## ZnInGaTe4 in C2, -3% biaxial strain in the (001) plane
DFT-PBEsol results
hole mass (harmonic mean over directions): 0.159 m_e
energy relative to the unstrained cell: 14.12 meV/atom
mean in-plane stress, positive in tension: -2.496 GPa

## tetragonal ordered SrZr₀.₅Ti₀.₅O₃ in I4/m, no. 87
r²SCAN+D3(BJ)-ATM results
mean electronic relative permittivity: 4.841
long-wavelength refractive index (mean over directions): 2.200
birefringence (extraordinary less ordinary index): 0.015

## ThCr2Si2-type LaCo₂P₂
DFT-r2SCAN results
magnetic moment: 0.25 μB per atom
experimental value: saturation moment per atom = 0.16 μB

## orthorhombic ordered Zr₀.₅Hf₀.₅TaSi in Amm2, no. 38, at p = 6 GPa
LAK results
density of states within about 0.2 eV of the Fermi level: 0.657 states/eV per atom

## Heusler Rh₂CuSn in Fm-3m, no. 225
DFT-PBEsol results
volume: 14.4 Å³ per atom
experimental value: volume = 14.51 Å³/atom (diffraction)

## rhombohedral PbZnSeTe in R3m, no. 160
DFT (LDA) results
volume: 31.1 Å³ per atom

## YScN2 in P4/mmm, +1.6% uniaxial strain along [110]
DFT-PBE results
energy relative to the unstrained cell: 2.843 meV/atom
uniaxial stress, positive in tension: 4.387 GPa

## rhombohedral ordered Ge₀.₄Si₀.₆ in R3m, no. 160, (0001) biaxial strain, ε = +1%
DFT-PBEsol results
lattice constant c: 47.60 Å
density: 3.565 g/cm³
mean distance to the nearest neighbour: 2.385 Å
shortest distance from Ge to its first shell of neighbours: 2.400 Å
longest distance from Ge to its first shell of neighbours: 2.453 Å
strain normal to the (0001) plane: -0.416 %